{"formula": "bromoform (CHBr3)", "sg": "P6_3", "case": "pressurized to 4 GPa", "xc": "PBE0", "computed band gap [eV]": 5.46}
{"formula": "Co5Ge", "sg": "P-3m1", "case": "at 5 GPa", "xc": "r2SCAN meta-GGA", "density of states within about 0.2 eV of the Fermi level [states/eV per atom]": 0.902, "spin polarisation near the Fermi level [%]": -66.85, "largest spin moment on one atom [μB]": 2.056}
{"formula": "TaNb2Ni2Al7", "sg": "Cm", "case": "(100)-plane biaxial strain: +1%", "xc": "DFT (PBEsol)", "volume [Å³/atom]": 15.1}
{"formula": "CaZnOS", "sg": "P6_3mc", "xc": "PBEsol+D3(BJ)", "shear modulus (Hill average) [GPa]": 40.22, "Young's modulus (Hill average) [GPa]": 104.8, "elastic constant C11 [GPa]": 153.3, "elastic constant C12 [GPa]": 71.28, "elastic constant C13 [GPa]": 61.58}
{"formula": "HgMgSeTe", "sg": "P3m1", "xc": "HSE06 hybrid DFT", "remark": "doubtful: it includes the strain energy of another functional's geometry", "formation energy [eV/atom]": -0.71}
{"formula": "C16H6Cl2N4", "sg": "P21/c", "case": "at 1.5 GPa", "xc": "r²SCAN+D4", "hole mass (harmonic mean over directions) [m_e]": 2.435}
{"formula": "Co4Ni2Pd3", "sg": "Immm", "xc": "MACE-MPA-0 (machine-learned potential)", "bulk modulus [GPa]": 177}
{"formula": "Au7Cu", "sg": "Fmmm", "xc": "EAM (force field)", "volume [Å³/atom]": 16.4}
{"formula": "GeClF3", "sg": "Cmc21", "case": "at 3 GPa", "xc": "HSE06+D3", "volume [Å³/atom]": 16.2}
{"formula": "NaBa2Fe2N3", "sg": "C2/c", "xc": "DFT (PBEsol)", "volume [Å³/atom]": 17.2}
{"formula": "AgCuZnGeTe4", "sg": "I-4", "case": "-1% biaxial strain in the (001) plane", "xc": "HSE06 hybrid DFT", "remark": "doubtful", "computed smallest direct gap [eV]": 0.374}
{"formula": "Ti2SnSi3C6", "sg": "P1", "xc": "DFT (PBEsol)", "volume [Å³/atom]": 12.1}
{"formula": "Mg2SnSiAs4", "sg": "I-4", "case": "(100)-plane biaxial strain: -1%", "xc": "PET-MAD-S 1.6 (machine-learned potential)", "energy relative to the unstrained cell [meV/atom]": 1.236, "mean in-plane stress, positive in tension [GPa]": -0.791}
{"formula": "Sc5Co", "sg": "C2/m", "case": "(001)-plane biaxial strain: +0.5%", "xc": "PET-OMat-S (machine-learned potential)", "energy relative to the unstrained cell [meV/atom]": 0.389, "mean in-plane stress, positive in tension [GPa]": 0.568}
{"formula": "CsNa2SbSe4", "sg": "I-42m", "xc": "DFT (PBEsol)", "lowest optical phonon at the zone centre (negative if imaginary) [cm⁻¹]": 31.35, "mean electronic relative permittivity": 4.722, "long-wavelength refractive index (mean over directions)": 2.173}
{"formula": "Ti3PtB4", "sg": "Pmmm", "xc": "DFT (PBEsol)", "computed band gap [eV]": 0.00}
{"formula": "YCrGa5", "sg": "P4/mmm", "case": "(001)-layered antiferromagnetic order", "xc": "DFT (PBEsol)", "lattice constant a [Å]": 4.240, "lattice constant c [Å]": 6.863, "density [g/cm³]": 6.588, "mean distance to the nearest neighbour [Å]": 2.643}
{"formula": "Ga4NbSe8", "sg": "C2/m", "xc": "DFT (PBEsol)", "formation energy [eV/atom]": -0.49}
{"formula": "Pt4Ni3", "sg": "R3", "case": "spins alternating (0001) planes", "xc": "DFT (PBEsol)", "net magnetic moment [μB/atom]": 0.00}
{"formula": "cubic double perovskite Sr2AlNbO6", "case": "+3.6% strain applied along the [111] axis", "xc": "HLE17", "computed smallest direct gap [eV]": 3.143}
{"formula": "RbLi3In4H4", "sg": "Pm", "xc": "WC", "remark": "doubtful: it includes the strain energy of another functional's geometry", "formation energy [eV/atom]": -0.12}
{"formula": "C6H8N2O2", "sg": "P2_1/c", "case": "pressurized to 6 GPa", "xc": "rVV10", "volume [Å³/atom]": 7.0, "measured": "C6H8N2O2 (P21/c) at ambient pressure: volume 8.64 Å³/atom (173 K, diffraction)"}
{"formula": "CoMnNi4", "sg": "Pm", "case": "on the lattice of CoPtNi4", "xc": "HSE06 hybrid DFT", "density of states within about 0.2 eV of the Fermi level [states/eV per atom]": 0.245, "spin polarisation near the Fermi level [%]": -14.40, "largest spin moment on one atom [μB]": 3.887}
{"formula": "InAlAsSb", "sg": "Pmc2_1", "case": "lattice fixed to that of InAlPSb", "xc": "HSE06 hybrid DFT", "computed smallest direct gap [eV]": 1.149}
{"formula": "Ag8Ni", "sg": "I4/mmm", "xc": "DFT (PBEsol)", "density of states within about 0.2 eV of the Fermi level [states/eV per atom]": 0.335, "shear modulus (Hill average) [GPa]": 38.67, "Young's modulus (Hill average) [GPa]": 105.3, "elastic constant C11 [GPa]": 186.0, "elastic constant C12 [GPa]": 78.67, "elastic constant C13 [GPa]": 115.1}
{"formula": "CsRbNaAs", "sg": "P6_3mc", "xc": "HSE06 hybrid DFT", "remark": "doubtful: two programs disagree under PBEsol", "hole mass (harmonic mean over directions) [m_e]": 0.990}
{"formula": "NbSnPt2S8", "sg": "C2/m", "xc": "rVV10", "density of states within about 0.4 eV of the Fermi level [states/eV per atom]": 0.243}
{"formula": "MoCuCo", "sg": "P21/m", "xc": "DFT (PBEsol)", "volume [Å³/atom]": 12.1}
{"formula": "Cu3Au-type PdCu3", "case": "-2% strain applied along the [111] axis", "xc": "MS2", "density of states within about 0.2 eV of the Fermi level [states/eV per atom]": 0.368, "mean Fermi velocity [10⁵ m/s]": 6.874}
{"formula": "Cs3FeO4", "sg": "I4/mmm", "xc": "r2SCAN meta-GGA", "remark": "doubtful", "mean electron effective mass [m_e]": 2.88}
{"formula": "Hf2VSi2", "sg": "P4/mbm", "xc": "OFR2", "volume [Å³/atom]": 16.1}
{"formula": "NbWMoS6", "sg": "P3m1", "case": "-1.5% uniaxial strain along [11-20]", "xc": "rVV10", "density of states within about 0.2 eV of the Fermi level [states/eV per atom]": 0.312, "energy relative to the unstrained cell [meV/atom]": 2.460, "uniaxial stress, positive in tension [GPa]": -2.832}